optB88-vdW run on potassium silver vanadium sulfide K2AgVS4 (Fddd) finished: volume = 26 Å³/atom [expt.: volume = 26.18 Å³/atom (diffraction)]
DFT (PBE) run on lawrencite (FeCl2) (R-3m) (remark: in its own antiferromagnetic order) finished: magnetic moment per atom = 0.0 μB per atom [expt.: saturation moment per atom = 1.467 μB (single crystal, in a saturating field, 4.2 K, saturation magnetisation above the metamagnetic transition)]
r2SCAN0 run on BIBO (BiB3O6) finished: orientation-averaged shear modulus G = 34.3 GPa, isotropic modulus of elasticity E = 85.3 GPa, polycrystalline Poisson's ratio ν = 0.244, elastic modulus C11 = 225 GPa, elastic modulus C12 = 70.4 GPa, elastic modulus C13 = 67.8 GPa
BEEF-vdW run on half-Heusler MnPtSn (F-43m) finished: magnetic moment per atom = 1.3 μB per atom [expt.: saturation moment per atom = 1.17 μB (C1b)]
DFT (PBEsol) run on monteponite (CdO) finished: lattice constant a = 4.689 Å [expt.: a = 4.695 Å (298 K)]
SCAN run on B27-TiB finished: volume = 11 Å³/atom [expt.: volume = 10.67 Å³/atom (diffraction)]
HSEsol run on brownmillerite-type Sr2Co2O5 (Ima2) finished: computed minimum direct band gap = 2.60 eV
DFT (PBE) run on NZP-type RbTi2(PO4)3 finished: orientation-averaged shear modulus G = 57.0 GPa, isotropic modulus of elasticity E = 147 GPa, polycrystalline Poisson's ratio ν = 0.287, elastic modulus C11 = 164 GPa, elastic modulus C12 = 66.0 GPa, elastic modulus C13 = 95.4 GPa